EuNi5In (R-3m): calculated and measured properties

Volume: calculated: r²SCAN 14.47 Å³/atom | lab: 14.70 Å³/atom (293 K, diffraction)